Simulation summary

Compound	Symmetry	System	Functional	Remark	Result	measured
platinum aluminum boride (Pt₆Al₂B)	Fm-3m	-	r2SCAN	-	near-Fermi-level density of states (DOS, window half-width ≈ 0.2 eV) 0.440 states/eV per atom	-
Si₄GeC₃	P-43m	ε_biax = +1.6% in the (001) plane	r2SCAN	-	near-Fermi-level density of states (DOS, window half-width ≈ 0.2 eV) 0.108 states/eV per atom; energy difference ΔE with respect to the unstrained lattice 6.380 meV atom⁻¹; average of the two in-plane principal stresses (tension taken as positive) 4.959 GPa	-
intermetallic RhIn₂	P4/mmm	-	PBEsol	-	enthalpy of formation -0.32 eV atom⁻¹	-
intermetallic Mn₄TlAl	Cmmm	-	r2SCAN	-	theoretical band gap 0.00 eV	-
barium lead fluoride (BaPb₃F₈)	Pm-3m	-	PBEsol	-	static dielectric constant 33.1	-
trigonal Se	-	biaxially strained by -2.25% in the (10-10) plane, cell otherwise fixed	HSE06+D3	-	lowest optical-branch frequency at the BZ center (negative for an imaginary mode) 95.08 cm-1	-
CsSbSTe	R3m	-	r2SCAN	-	orientationally averaged effective hole mass (harmonic average) 0.593 m_e	-
Bi₂OSe₂	Cmc2₁	-	PET-OMat-S (machine-learned potential)	without LO-TO splitting	highest-frequency Γ mode without LO–TO splitting 451 cm-1	-
Rb₂HgGeSe₄	I-42m	ε_biax = -1% in the (100) plane	r2SCAN	-	energy difference ΔE with respect to the unstrained lattice 1.100 meV atom⁻¹; average of the two in-plane principal stresses (tension taken as positive) -0.592 GPa	-
SrCaCdTeO6	Cm	-	r2SCAN	-	crystal density 5.750 g cm⁻³; mean distance to the closest neighbouring atom 2.055 Å; a-axis length 9.837 Å; lattice parameter b 5.716 Å; length of lattice vector c 5.762 Å; conventional unit-cell parameter β 124.3 degrees	-
K2PbHfTe4	P2/m	at 0.5 GPa	PBEsol	without LO-TO splitting	highest-frequency Γ mode without LO–TO splitting 154 cm-1	-
ordered InAs₀.₄Sb₀.₆	R3m	-	PET-OMAD-S (machine-learned potential)	-	bulk modulus K 45 GPa	-
TiCo5S6	P-31m	-	LDA	-	near-Fermi-level density of states (DOS, window half-width ≈ 0.4 eV) 0.902 states/eV per atom	-
MgZrF6	Fm-3m	-	r2SCAN	-	theoretical band gap 7.59 eV	-
Ti2CuPd5	I4/mmm	-1.2% biaxial strain in the (001) plane	LDA	-	total magnetic moment per atom 0.10 μB/atom	-
intermetallic Hf₄Pd	I4/mmm	constrained to the Ti₄Pd lattice	PBEsol	without LO-TO splitting	highest-frequency Γ mode without LO–TO splitting 214 cm-1	-
AsPO₄	Cmcm	-	optB86b-vdW	-	volume per atom 12.7 A^3/atom	AsPO4 (Pnma): volume 12.71 Å³/atom (diffraction)
RuAl2	Fddd	at 8 GPa	HSE06@PBE	-	theoretical band gap 0.56 eV	RuAl2 (Fddd) at ambient pressure: band gap 0.3 eV (polycrystal, 95% dense, Arrhenius fit of resistivity above 500 K)
intermetallic AgPdIn₂Bi₂	F222	-	PBEsol	-	near-Fermi-level density of states (DOS, window half-width ≈ 0.2 eV) 0.415 states/eV per atom	-
Au2SiS3	Cc	-	PET-MAD-S 1.6 (machine-learned potential)	-	lowest optical-branch frequency at the BZ center (negative for an imaginary mode) 37.58 cm-1	-
barium copper tin antimonide (BaCuSnSb)	Cmcm	-	PBEsol+SOC	-	near-Fermi-level density of states (DOS, window half-width ≈ 0.2 eV) 0.390 states/eV per atom	-
intermetallic RhPt₅	Cmmm	ε_biax = -3% in the (010) plane	PBEsol	without LO-TO splitting	highest-frequency Γ mode without LO–TO splitting 223 cm-1	-
intermetallic MnFeNiGa	F-43m	at 5 gigapascals	HSE06	doubtful: the run may have ended in a false, metastable or unconverged electronic or spin state	lowest optical-branch frequency at the BZ center (negative for an imaginary mode) -125.3 cm-1	-
intermetallic HfZr₅Rh₄Cu₂	I4mm	-	PBEsol	-	longitudinal sound velocity vl (polycrystalline) 4.801 km s⁻¹; isotropic aggregate VS 2.100 km s⁻¹; Debye temperature from elastic constants 274.4 K	-
löllingite (FeAs₂)	-	-	PET-OMAD-S (machine-learned potential)	without LO-TO splitting	highest-frequency Γ mode without LO–TO splitting 325 cm-1	-
D03 Fe₃Ga	Fm-3m	-	AM05+SOC	doubtful	total magnetic moment per atom 1.48 μB/atom	-
Ca2Au	Cmce	-1% uniaxial strain along [100]	HSE06	-	theoretical band gap 0.00 eV	-
silver nickel telluride (AgNiTe₂)	R-3m	-	SevenNet-l3i5 (machine-learned potential)	-	lowest optical-branch frequency at the BZ center (negative for an imaginary mode) 51.41 cm-1	-
sodium tin iridium hydride (NaSnIrH₆)	P3m1	constrained to the NaPbIrH₆ lattice	HSE06	-	theoretical direct band gap 2.720 eV	-
RbHS	P2₁/m	-	r2SCAN	without LO-TO splitting	highest-frequency Γ mode without LO–TO splitting 2657 cm-1	-
cesium gold arsenide (Cs₂AuAs)	Cmcm	at 2 gigapascals	r2SCAN	doubtful	static dielectric constant 11.3	-
Mo2SSe2Te	R3m	+2.4% biaxial strain in the (0001) plane	rVV10	-	lowest optical-branch frequency at the BZ center (negative for an imaginary mode) 26.93 cm-1	-